1. BN (boron nitride) (P6_3/mmc, #194), biaxial ε∥ = +1.2%, (0001) plane: HSE03 computed min. direct gap 4.589 eV [experiment: BN (hexagonal layered, P63/mmc): smallest direct gap 6.36 eV (film, 300 K, photocurrent excitation spectroscopy)]
2. Cu2O (red copper oxide) (Pn-3m, #224): mBJ computed min. direct gap 0.817 eV [experiment: band gap 2.17 eV (0 K)]
3. SnPbO2 (tin lead oxide) (P4mm, #99), ε_biax = -4.5% in the (001) plane, all other strains zero: HSE06 (remark: doubtful: the gap is so narrow that the bands may be crossed or inverted) computed min. direct gap 2.175 eV
4. Mo2SSe3 (P-3m1): HSE06 computed min. direct gap 1.218 eV
5. GaAl5P6 (Pm): PBEsol computed min. direct gap 1.452 eV
6. Janus SnSSe (P3m1): r2SCAN+D3(BJ) computed min. direct gap 1.808 eV
7. ZrPCl (P-4m2, #115), at p = 1 GPa: GW (G0W0@PBE) computed min. direct gap 1.362 eV
8. Cs2SeBr6 (cesium hexabromoselenate(IV)) (Fm-3m, #225), +1.2% strain applied along the [111] axis: HSE06@PBE computed min. direct gap 3.130 eV
9. AuAlZr2O6 (gold aluminum zirconium oxide) (Pmm2, #25), at p = 5 GPa: HSE06@PBE computed min. direct gap 2.100 eV
10. KLaZr2O6 (potassium lanthanum zirconium oxide) (Fm-3m, #225): HSEsol computed min. direct gap 4.286 eV
11. TiGeSiO6 (P2, #3): PBEsol computed min. direct gap 4.333 eV
12. GaAlN2 (P3m1), +1.5% shear strain between [0001] and [1-100]: HSE06@PBE computed min. direct gap 3.855 eV
13. 2H-gallium(III) antimonide, at p = 1 GPa: PBE+D3(BJ) computed min. direct gap 0.238 eV [experiment: GaSb (P63mc): band gap 0.84 eV (nanostructure, monochromated valence EELS onset)]
14. ZnSiN2 (zinc silicon nitride) (P3m1, #156), -1% strain applied along the [0001] axis: PBEsol computed min. direct gap 0.737 eV
15. GeHf2N4 (Pm, #6): GLLB-SC computed min. direct gap 2.789 eV
16. NaO4I (I4_1/a, #88), -1.2% strain applied along the [110] axis: AM05 computed min. direct gap 1.969 eV
17. Hf2TiS3Se3 (P3m1, #156), biaxial ε∥ = +2.4%, (0001) plane: r2SCAN0 computed min. direct gap 1.755 eV
18. insoluble anhydrite (anhydrous calcium sulfate), biaxial ε∥ = -3%, (010) plane: AM05 computed min. direct gap 6.877 eV
19. K2PdC2 (potassium palladium carbide) (P-3m1, #164), lattice fixed to that of Rb2PdC2: PBEsol+SOC computed min. direct gap 1.189 eV [experiment: unstrained K2PdC2 (P-3m1): smallest direct gap 2.55 eV (powder, diffuse reflectance)]
20. epsilon-iron monosilicide, -1% strain applied along the [001] axis: HSEsol (remark: doubtful: the k-points may have missed a band edge, or a crossing of bands) computed min. direct gap 1.369 eV [experiment: unstrained FeSi (cubic FeSi (B20), P213): smallest direct gap 0.07 eV (single crystal, 7 K, spectroscopic ellipsometry)]
21. K2Sn2Se5 (C2/c): SCAN computed min. direct gap 1.409 eV
22. ordered In0.5Ga0.5Se (R3m, #160): PBE0@PBE (remark: doubtful: the step to a band edge, which was taken from another method's bands, may not hold here) computed min. direct gap 1.223 eV
23. BiSbTe3 (P2/m, #10), +1% strain applied along the [010] axis: r2SCAN+rVV10 computed min. direct gap 0.291 eV
24. SrHfO3 (P4/mbm): r2SCAN computed min. direct gap 4.099 eV [experiment: SrHfO3 (Pnma): band gap 6.1 eV (film, spectroscopic ellipsometry)]
25. TlO4Cl (F-43m): GW (G0W0@PBE) computed min. direct gap 7.050 eV
26. WSSe, 2D slab, in-plane strain: +0.8%, biaxial: r2SCAN computed min. direct gap 1.694 eV
27. KMgBi intermetallic (P4/nmm, #129): revTPSS computed min. direct gap 0.546 eV [experiment: band gap 0.02 eV (single crystal, 5.2 K, scanning tunnelling spectroscopy)]
28. HfSnS2Se2 (P3m1), -0.75% uniaxial strain along [11-20]: LDA computed min. direct gap 1.234 eV
29. GaAlWO6 (gallium aluminum tungsten oxide) (P-42_1m, #113), biaxial ε∥ = -1%, (001) plane: PBE computed min. direct gap 1.293 eV
30. MgCdCu4Si2Se8 (Pm, #6): PBEsol computed min. direct gap 0.592 eV
31. PbTiO3 (lead(II) titanate) (Amm2, #38): GW (G0W0@PBE) computed min. direct gap 4.327 eV
32. H2ZrTeO6 (R-3, #148): PW91 computed min. direct gap 3.075 eV